Computed values

When ordered Ga0.5Al0.5Sb(110) surface [I-42d] (d_slab = 8.7 Å) is calculated with DFT (LDA), the theoretical lowest direct bandgap is 1.154 eV.
When AgCuAl2S4 [I-42m] is calculated with sX-LDA, the theoretical lowest direct bandgap is 2.433 eV.
We ran TASK on MgZn2O3 [P-3m1] and found that its theoretical lowest direct bandgap is 3.563 eV. When MgZn2O3 (alloy, P63mc) is measured, the band gap is 3.99 eV (film, optical transmission).
When Ga4TeS3 [Cm] is calculated with HSE06+D3, the theoretical lowest direct bandgap is 2.116 eV.
When the (110) surface of NH4At [P-43m] (15.4 Å film) is calculated with HISS, the theoretical lowest direct bandgap is 3.543 eV.
When a two-dimensional (2D) nanosheet of ordered HfS0.5Te1.5 [C2/m] (layer count 1) is calculated with HSE12, the theoretical lowest direct bandgap is 0.492 eV.
We ran r²SCAN+rVV10 on a two-dimensional (2D) nanosheet of BiTe2 [C2/m] (layer count 1) and found that its theoretical lowest direct bandgap is 1.293 eV.
We ran DFT-HSE06 on the (100) surface of Sn2Ge3C [Imm2] (7.8 Å film) and found that its theoretical lowest direct bandgap is 0.681 eV.
We ran HISS on a two-dimensional (2D) nanosheet of chromium disulfide [R3m] (layer count 1) and found that its theoretical lowest direct bandgap is 1.138 eV and its hole effective mass (harmonic mean over directions) is 0.511 m_0.
When lead dioxide(001) surface [C2/m] (d_slab = 8.4 Å) is calculated with HISS, the theoretical lowest direct bandgap is 1.641 eV.
We ran DFT-r2SCAN on ordered Cs0.5Rb0.5HCl2(100) surface [I422] (d_slab = 14.3 Å) and found that its theoretical lowest direct bandgap is 6.006 eV.
When Zr2N2O(101) surface [I4/mmm] (d_slab = 7.5 Å) is calculated with r²SCAN+D3(BJ)-ATM+SOC, the theoretical lowest direct bandgap is 3.045 eV.